Simulation summary

Calculations on cubic nickel (Fm-3m, no. 225) with DFT-LDA yield a volume of 10.1 Å³/atom. In experiments on it, the volume is 10.94 Å³/atom (diffraction).
Calculations on tetragonal AlIn6P7 (I-4m2, no. 119) (+3% isotropic strain within the (001) plane) with MACE-MPA-0 (machine-learned potential) yield an energy relative to the unstrained cell of 11.31 meV/atom and a mean in-plane stress, positive in tension of 2.310 GPa.
Calculations on perovskite KZnF3 (Pm-3m) (on the lattice of KNiF3) with DFT (PBEsol) yield a mean distance to the nearest neighbour of 2.154 Å and a mean distance from the Zn site to its 6 nearest neighbours of 1.990 Å.
With DFT (PBEsol), we obtain for beta-germanium(IV) nitride a lowest optical phonon at the zone centre (negative if imaginary) of 104.9 cm⁻¹, a mean electronic relative permittivity of 5.185, a long-wavelength refractive index (mean over directions) of 2.277 and a birefringence (extraordinary less ordinary index) of 0.024. In the lab, Ge3N4 (Fd-3m) shows a refractive index of 2.4 (Brillouin scattering combined with laser ultrasonics).
Calculations on hcp ruthenium metal (P63/mmc, no. 194) (at a pressure of 10 GPa) with EAM (force field) yield a volume of 13.4 Å³/atom. In experiments on Ru (P63/mmc) at ambient pressure, the volume is 13.57 Å³/atom (diffraction).
With DFT (PBEsol), we obtain for rhombohedral SnZn2GeO6 (R3, no. 146) (+1.6% equibiaxial strain in (10-10), other strain components zero) a mean distance to the nearest neighbour of 1.961 Å, a shortest distance from Sn to its first shell of neighbours of 2.055 Å and a longest distance from Sn to its first shell of neighbours of 2.156 Å.
Calculations on CsCl-type cobalt monoaluminide (at a pressure of 6 GPa) with DFT (PBEsol) (remark: doubtful) yield a mean Fermi velocity of 3.039 10⁵ m/s.
With rigid-ion Morse (force field), we obtain for rutile titania a bulk modulus of 227 GPa. Measurements on it find a bulk modulus of 206 GPa (rutile).
Calculations on monoclinic NaK4Cl5 (C2/m, no. 12) (-2% isotropic strain within the (001) plane) with DFT (PBE) yield a mean electron mass of 0.44 m_e.
With HSE06@PBE, we obtain for In2GaAlAs2P2 (Pmm2) (+4.5% shear strain between [100] and [010]) a computed smallest direct gap of 1.543 eV.
With Tersoff (force field), we obtain for 4H-SiC (P63mc) (+1.2% biaxial strain in the (0001) plane) a volume of 10.3 Å³/atom. Measurements on unstrained SiC (R3m) find a volume of 10.33 Å³/atom (diffraction).
With DFT (PBE), we obtain for cubic strontium tin oxide (Pm-3m, no. 221) (+1% uniaxial strain parallel to [111]) an energy relative to the unstrained cell of 0.792 meV/atom and a uniaxial stress, positive in tension of 1.989 GPa.
Calculations on hexagonal PtLaSb (P-6m2, no. 187) with DFT (PBE) yield a bulk modulus of 86 GPa.
With GFN1-xTB (tight binding), we obtain for monoclinic Ga4P3As (Cm, no. 8) a shear modulus (Hill average) of 35.87 GPa, a Young's modulus (Hill average) of 91.15 GPa, a Poisson's ratio (Hill average) of 0.271, a Vickers hardness (empirical estimate) of 5.416 GPa, a longitudinal speed of sound in a polycrystal of 5.298 km/s and a transverse speed of sound in a polycrystal of 2.971 km/s.
Calculations on rhombohedral TiSi4C5 (R3m, no. 160) (-2% isotropic strain within the (0001) plane) with PET-MAD-S 1.6+D3(BJ) (machine-learned potential) yield an energy relative to the unstrained cell of 14.65 meV/atom and a mean in-plane stress, positive in tension of -11.21 GPa.
With PET-OMAD-S+D3(BJ) (machine-learned potential), we obtain for hexagonal MoWS4 (P-6m2, no. 187) (-1.2% uniaxial strain parallel to [11-20]) an energy relative to the unstrained cell of 1.825 meV/atom and a uniaxial stress, positive in tension of -2.945 GPa.
With DFT (PBEsol), we obtain for tetragonal TiZrBa2O6 (P4/mmm, no. 123) (-1.6% isotropic strain within the (100) plane) a lattice constant c of 4.040 Å, a density of 6.359 g/cm³, a mean distance to the nearest neighbour of 2.155 Å, a shortest distance from Zr to its first shell of neighbours of 2.020 Å, a longest distance from Zr to its first shell of neighbours of 2.094 Å and a strain normal to the (100) plane of 1.053 %.
Calculations on rhombohedral ZnMg3Si2O8 (R-3m, no. 166) with rigid-ion Morse (force field) (remark: without LO-TO splitting) yield a top optical phonon of 883 cm-1.
Calculations on tetragonal calcium titanium oxide (P4mm, no. 99) with SCAN yield a volume of 11.7 Å³/atom. Measurements on CaTiO3 (Pnma) find a volume of 11.18 Å³/atom (diffraction).
With r2SCAN meta-GGA, we obtain for Ti6BSi2 (P-62m) (+1.6% biaxial strain in the (0001) plane) a density of states within about 0.2 eV of the Fermi level of 0.561 states/eV per atom, an energy relative to the unstrained cell of 7.119 meV/atom and a mean in-plane stress, positive in tension of 4.786 GPa.
Calculations on tetragonal zirconium orthosilicate (P-4m2, no. 115) (at the lattice parameters of ZrTiO4) with HSE06 hybrid DFT yield a computed band gap of 2.57 eV. Experiment gives unstrained ZrSiO4 (I41/amd) a band gap of 7.1 eV (estimate from synchrotron-excited luminescence spectra).
Calculations on Ru2IrNiSi8 (P2/m) (-0.5% biaxial strain in the (001) plane) with r2SCAN meta-GGA yield a volume of 14.5 Å³/atom.
Calculations on trigonal Mg2CaAs2 (P-3m1, no. 164) (+0.8% isotropic strain within the (0001) plane) with GW (G₀W₀@PBE) yield a computed band gap of 1.95 eV.
Calculations on rhombohedral Sn2NO (R-3m, no. 166) with SevenNet-0 (machine-learned potential) yield a volume of 15.7 Å³/atom.
Calculations on rhombohedral Ta2LiKO6 (R3, no. 146) (at a pressure of 6 GPa) with revPBE yield a volume of 12.2 Å³/atom.
With PET-OMat-S (machine-learned potential), we obtain for tetragonal Pb3S2Se (I4/mmm, no. 139) (+1% equibiaxial strain in (001), other strain components zero) (remark: without LO-TO splitting) a top optical phonon of 178 cm-1.
Calculations on trigonal Mo3Ti2HfN6 (P3m1, no. 156) (+1.6% isotropic strain within the (0001) plane) with DFT (PBE) yield a density of states within about 0.4 eV of the Fermi level of 0.427 states/eV per atom.
Calculations on trigonal AuGa3In2As6 (P3m1, no. 156) with PET-OMAD-S (machine-learned potential) yield an elastic constant C44 of 13.75 GPa, a Poisson's ratio (Hill average) of 0.358, a longitudinal speed of sound in a polycrystal of 3.782 km/s, a transverse speed of sound in a polycrystal of 1.779 km/s and an elastic Debye temperature of 204.7 K.
Calculations on orthorhombic ZnCdSb4 (F222, no. 22) with DFT (PBE) yield a bulk modulus of 31 GPa.
With DFT (PBE), we obtain for ScGaN2 (R3m) an energy of formation of -0.97 eV/atom.
Calculations on trigonal MoSnS4 (P3m1, no. 156) (at a pressure of 4 GPa) with AM05 yield a density of states within about 0.2 eV of the Fermi level of 0.200 states/eV per atom.
Calculations on a 2D sheet of germanium monophosphide with DFT (PBEsol) yield an electron affinity of 4.04 eV.